{"compound": "wurtzite-derived Zn₂PN₃", "system": "+2% biaxial strain in the (001) plane", "measured": "unstrained Zn2PN3 (Cmc21): band gap = 3.8 eV (powder, 295 K, diffuse reflectance)", "method": "HSE06", "computed band gap [eV]": 3.92}
{"compound": "C₆H₁₀Cl₄N₄Pt", "space_group": "P1̄, no. 2", "system": "at 3 GPa", "method": "M05", "computed band gap [eV]": 5.16}
{"compound": "CsGeTaS₅", "space_group": "P1̄, no. 2", "system": "at 2 GPa", "measured": "CsGeTaS5 (triclinic) at ambient pressure: band gap = 1.99 eV", "method": "HSE06", "computed band gap [eV]": 1.58}
{"compound": "VW2Si6", "space_group": "Immm", "system": "at 8 GPa", "method": "r²SCAN", "computed band gap [eV]": 0.00}
{"compound": "TiSn₂NbSe₈", "space_group": "P3m1, no. 156", "system": "on the lattice of TiSn2NbS8", "method": "r²SCAN", "computed band gap [eV]": 0.00}
{"compound": "ordered Ba₀.₅Sr₀.₅AuSF", "space_group": "P4mm, no. 99", "method": "r²SCAN", "computed band gap [eV]": 0.74}
{"compound": "BaLuLiTe₃", "space_group": "P2₁/m, no. 11", "method": "HSE06", "computed band gap [eV]": 1.59}
{"compound": "Au₂Ag₃NiIn₂", "space_group": "Amm2, no. 38", "method": "r²SCAN+rVV10", "computed band gap [eV]": 0.00}
{"compound": "Sc₆TeS₄", "space_group": "C2/m, no. 12", "method": "HSE06", "computed band gap [eV]": 0.00}
{"compound": "Li2RhGa", "space_group": "F-43m", "method": "HSE12s", "computed band gap [eV]": 0.00}
{"compound": "In2AgAu3Sn3", "space_group": "P3m1", "system": "+2.25% shear strain between [11-20] and [0001]", "method": "HSE06", "computed band gap [eV]": 0.00}
{"compound": "GdNbO4", "space_group": "C2/c", "system": "+1% biaxial strain in the (001) plane", "measured": "GdNbO4 (C2/c): optical gap = 4.93 eV (from a fit that allows for excitons, at an unstated temperature, by diffuse reflectance, on a powder)", "method": "HSE06", "remark": "doubtful: the k-points may have missed a band edge, or a crossing of bands", "computed band gap [eV]": 5.21}
{"compound": "Ti4PtNiAl6", "space_group": "Imm2", "system": "+0.5% biaxial strain in the (001) plane", "method": "HSE06", "computed band gap [eV]": 0.00}
{"compound": "Cr₂Pd₃Pt₅", "space_group": "Pm, no. 6", "system": "spins ferromagnetic", "method": "vdW-DF2", "computed band gap [eV]": 0.00}
{"compound": "rock-salt cadmium(II) telluride", "space_group": "Fm3̄m, no. 225", "system": "+0.8% uniaxial strain along [001]", "measured": "unstrained CdTe (F-43m): band gap = 1.44 eV", "method": "HSE06", "computed band gap [eV]": 0.00}
{"compound": "ordered WReS₂.₅Te₁.₅", "space_group": "P3m1, no. 156", "system": "-1% biaxial strain in the (0001) plane", "method": "WC", "computed band gap [eV]": 0.00}
{"compound": "Ag₃VTe₄", "space_group": "P4̄3m, no. 215", "method": "TASK", "computed band gap [eV]": 0.68}
{"compound": "ordered AlSb₀.₈As₀.₂", "space_group": "R3̄m, no. 166", "method": "LAK", "computed band gap [eV]": 0.00}
{"compound": "Cs₂KInF₆", "space_group": "Fm3̄m, no. 225", "system": "on the lattice of Cs2KNiF6", "method": "HSE06", "computed band gap [eV]": 8.23}
{"compound": "MnFePtCo", "space_group": "Imm2", "system": "-3.6% uniaxial strain along [100]", "method": "HSE12s", "remark": "doubtful: it relaxed to a cell whose proportions differ from the given one's by over 8%", "computed band gap [eV]": 0.00}
{"compound": "InB3NP3", "space_group": "Pm", "method": "HSEsol", "computed band gap [eV]": 0.00}
{"compound": "LuBiC₃N₆", "space_group": "R3, no. 146", "method": "HSE06", "computed band gap [eV]": 3.91}
{"compound": "Ag₈Ni", "space_group": "I4/mmm, no. 139", "system": "on the lattice of Pt8Ni", "method": "HSE06", "computed band gap [eV]": 0.00}
{"compound": "FrAg₃S₂", "space_group": "P3̄m1, no. 164", "method": "vdW-DF2", "remark": "doubtful: it relaxed to a cell whose proportions differ from the given one's by over 8%", "computed band gap [eV]": 1.96}